DFT results

[PET-OMat-S (machine-learned potential)] IrPtGeSi in P2₁/m, #11: atomic volume = 15.7 Å³/atom
[DFT (PBEsol)] Rh₅Ga₂As in Pbam, #55: average DOS within approximately ±0.4 eV of the Fermi level = 0.538 states/eV per atom
[DFT (PBEsol)] Sc₃GaO₆ in R3, #146: calculated band-gap energy = 4.23 eV
[DFT (PBEsol)] IrPtGe₂ in Pmn2₁, #31: enthalpy of formation = -0.40 eV per atom
[DFT (PBE)] Si₃CGe₂ (1 0 0) in Imm2, #44, 3.6 Å thin film: calculated band-gap energy = 0.82 eV
[DFT (PBE)] ordered Sc₀.₇₅In₀.₂₅N in Pm3̄m, #221: maximum phonon frequency at Γ (simulation cell) = 518.2 cm-1, ΔH_mix relative to ScN (Fm3̄m) and InN (Fm3̄m) = 55.16 meV/atom
[DFT (r2SCAN)] ordered Sb₂Se₁.₅S₁.₅ in Pmn2₁, #31: calculated band-gap energy = 1.08 eV; vs observed: Sb2Se1.5S1.5 (alloy, Pnma): band gap 1.33 eV (nanostructure, optical absorption)
[PBE+D3(BJ)] ScAgP₂S₆ in P3̄1c, #163, two-dimensional crystal, 1 monolayer: cleaving energy = 0.33 J/m^2
[DFT (PBE)] B2 RuAl in Pm-3m, neutral Al-on-Ru antisite, 32-atom cell: average DOS within approximately ±0.4 eV of the Fermi level = 0.633 states/eV per atom
[optB88-vdW] ilmenite-type lithium metaniobate (0001) in R3̄, #148, 14.2 Å thin film: electron affinity = 3.13 eV; vs observed: LiNbO3 (R3c): electron affinity 1.5 eV
[DFT (PBE)] In2PSb in P3m1, neutral P-on-In antisite (next to 1 P and 3 Sb), 36-atom cell: mean outward relaxation of the nearest neighbours around the defect = -0.121 angstrom, maximum atomic displacement in the host lattice = 0.153 angstrom
[PET-OMat-S (machine-learned potential)] Ga₆As₃PSb₂ in P1, #1: ΔH_mix relative to Ga₃As₂Sb (Imm2) and Ga₃P₂Sb (Imm2) = 1.624 meV/atom
[DFT (r2SCAN)] Mg₂ZnO₃ (0 0 1) in Immm, #71, 13.6 Å thin film: ionization potential = 4.56 eV
[MACE-MPA-0 (machine-learned potential)] zirconium orthogermanate in P2₁/c, #14: atomic volume = 10.5 Å³/atom; vs observed: ZrGeO4 (I41/a): volume 10.41 Å³/atom (diffraction)
[DFT (PBEsol)] FeNiB2 in Amm2: a-axis lattice constant = 2.992 angstrom, unit-cell edge length b = 2.852 angstrom, unit-cell parameter c = 7.262 angstrom
[PET-MAD-S 1.6+D3(BJ) (machine-learned potential)] TiSn₃Si₄S₁₆ in I4̄m2, #119: maximum phonon frequency at Γ (simulation cell) = 590.4 cm-1
[DFT (PBE)] ordered Sc₀.₅Al₀.₅N in C2/m, #12: static dielectric constant κ = 50.8
[hybrid DFT (HSE06)] Sr₂CaPbO in P4/mmm, #123: calculated band-gap energy = 0.36 eV
[DFT (PBEsol)] magnesium monoxide, film with its surfaces parallel to the (001) planes, around 10 Å in thickness: calculated smallest valence-to-conduction band gap at the same k-point = 3.682 eV
[DFT (PBEsol)] Ti₂WSi₂Ge₄ in C2, #5: average DOS within approximately ±0.4 eV of the Fermi level = 0.329 states/eV per atom, ΔH_mix relative to Ti₂WGe₆ (C222) and Ti₂WSi₆ (C222) = 22.11 meV/atom
[hybrid DFT (HSE06)] CuAlI₄ in C2/m, #12, two-dimensional crystal, 3-layer stack: calculated smallest valence-to-conduction band gap at the same k-point = 1.886 eV
[DFT (LDA)] SnGe₂N₄ in P2₁/m, #11: enthalpy of formation = -0.28 eV per atom
[PBEsol+D3(BJ)] zinc silicon nitride (112̄0) in P3m1, #156, 6.1 Å thin film: electron affinity = 4.11 eV
[AM05] ordered AlP₀.₂₅As₀.₅Sb₀.₂₅ (112̄0) in R3m, #160, 6.1 Å thin film: ionization potential = 4.92 eV